PbTeBr6 [R-3]; r2SCAN meta-GGA; net magnetization: 0.00 μB per atom
Li3Nb2B6 [P-6m2]; r2SCAN meta-GGA; net magnetization: 0.00 μB per atom
Re3O5Cl8 [C2]; r²SCAN+rVV10 (remark: the magnetic order is undecided); net magnetization: 0.08 μB per atom
perite (PbBiO2Cl); r²SCAN+rVV10; net magnetization: 0.00 μB per atom
cubic W3Tc [No. 223]; r2SCAN meta-GGA; net magnetization: 0.00 μB per atom
orthorhombic Li2Mn2OS2 [No. 64]; r2SCAN meta-GGA; net magnetization: 0.00 μB per atom
cubic CaRu2 [No. 227]; r2SCAN meta-GGA; net magnetization: 0.63 μB per atom
rhombohedral RaPbBr4 [No. 166]; r2SCAN meta-GGA; net magnetization: 0.00 μB per atom
monoclinic Th2Mn2Ge2C [No. 12]; r2SCAN meta-GGA; net magnetization: 0.00 μB per atom
rhombohedral NaAgCl2 [No. 166]; r2SCAN meta-GGA; net magnetization: 0.00 μB per atom
CoS [F-43m]; HSE06 hybrid DFT; net magnetization: 0.00 μB per atom
orthorhombic Si(NH3)H2I2 [No. 31]; PBE+D3; net magnetization: 0.00 μB per atom
hexagonal Ti7B10C2 [No. 187]; DFT (PBE); net magnetization: 0.00 μB per atom
orthorhombic ordered Na0.5Li1.5Te [No. 31]; r2SCAN meta-GGA; net magnetization: 0.00 μB per atom
orthorhombic La2NiO3F2 [No. 66]; DFT (PBE); net magnetization: 0.00 μB per atom
monoclinic Ag2ZnIn2S5 [No. 8]; r2SCAN meta-GGA; net magnetization: 0.00 μB per atom
monoclinic Li2TcCl6 [No. 5]; r2SCAN meta-GGA; net magnetization: 0.00 μB per atom
rhombohedral Cr3VS6 [No. 146]; r2SCAN meta-GGA; net magnetization: 1.10 μB per atom; vs measured: V0.25Cr0.75S1.5 (alloy, R-3): saturation moment per atom 0.092 μB (5 K, SQUID)
cubic ArOs2O6 [No. 227]; r²SCAN+rVV10; net magnetization: 0.00 μB per atom
monoclinic tungsten dioxydibromide [No. 9]; vdW-DF3-opt2; net magnetization: 0.00 μB per atom
Na2PbCdS4 [I-4]; r2SCAN meta-GGA; net magnetization: 0.00 μB per atom
orthorhombic gallium niobate [No. 18]; r2SCAN meta-GGA; net magnetization: 0.00 μB per atom
monoclinic TlAu3Se2 [No. 11]; r²SCAN+rVV10; net magnetization: 0.00 μB per atom
cubic cobalt phosphoselenide [No. 198]; r2SCAN meta-GGA; net magnetization: 0.00 μB per atom